Calculated properties

r²SCAN+rVV10 gives a sheet of SnPtSe4 (C2/m) (2 layers) an ionization potential of 5.7 eV.
PET-MAD-S 1.6 (machine-learned potential) predicts that the chalcopyrite CaGeN<sub>2</sub> (110) surface (5.7 Å film) has a surface energy of 1.4 J/m².
DFT (PBE) gives Zn<sub>3</sub>Mg<sub>4</sub>O<sub>7</sub> (C2/m) a volume of 10 Å³ per atom.
PET-OMat-S (machine-learned potential) gives a neutral Cr vacancy in C15 NbCr2 (Fd-3m) (24-atom cell, Cr-rich) a defect formation energy of 2.6 eV.
Experiment gives GaLiGe (P63mc) a volume of 17.07 Å³/atom (diffraction). DFT (PBEsol) gives GaLiGe (P6<sub>3</sub>mc) a volume of 17 Å³ per atom.
PBE+D3(BJ) predicts that a 2D sheet of Sn<sub>5</sub>S<sub>7</sub>Se<sub>3</sub> (Cm) (2 layers) (remark: doubtful) has a mean electron mass of 0.37 electron masses.
DFT (PBEsol) predicts that a substitutional Sb impurity at the Si site in zincblende SiGe (1 in 27) has a lattice constant a of 5.557 Å, a mean distance from the doped site to its 4 nearest neighbours of 2.611 Å and a change in volume per atom of 0.949 %.
rSCAN predicts that a neutral P vacancy (site 2 of 2) in Ga<sub>3</sub>PAs<sub>2</sub> (P3m1) (36-atom cell, from the pure elements) (remark: doubtful: it includes the strain energy of another functional's geometry) has a defect formation energy of 3.5 eV.
DFT (r2SCAN) predicts that Ge<sub>4</sub>ZrNbTi<sub>2</sub>O<sub>16</sub> (I222) has a net moment of 0.0 μB per atom.
HSE06@PBE predicts that Li<sub>2</sub>SiGeO<sub>5</sub> (Cc) has a calculated band gap of 6.3 eV.
DFT (PBEsol) predicts that the RuTiO<sub>4</sub> (100) surface (Cmmm) (9.7 Å film) has a surface energy of 1.2 J/m².
SCAN predicts that the C54 TiSi<sub>2</sub> (010) surface (10.2 Å film) has a density of states within about 0.2 eV of the Fermi level of 0.524 states/eV per atom.
As measured, SnCu2S3 (Cc) has an ionisation energy of 5.18 eV (powder, photoemission yield spectroscopy). DFT (PBEsol) gives the monoclinic SnCu<sub>2</sub>S<sub>3</sub> (010) surface (17.1 Å film) an ionization potential of 5.0 eV.
DFT (PBE) predicts that Sr2HfRuO6 (C2/m) has a density of states within about 0.4 eV of the Fermi level of 0.292 states/eV per atom, a spin polarisation near the Fermi level of -76.91 % and a largest spin moment on one atom of 1.086 μB.
Experimentally, YNaS2 (R-3m) has a band gap of 4.01 eV (doped, band edge in photoluminescence excitation). DFT (r2SCAN) predicts that the YNaS<sub>2</sub> (11-20) surface (R-3m) (3.9 Å film) has a calculated band gap of 3.6 eV.
DFT (PBE) gives a neutral P-on-Ga antisite in Ga2PSb (P-4m2) (32-atom cell, from the pure elements) a defect formation energy of 1.7 eV.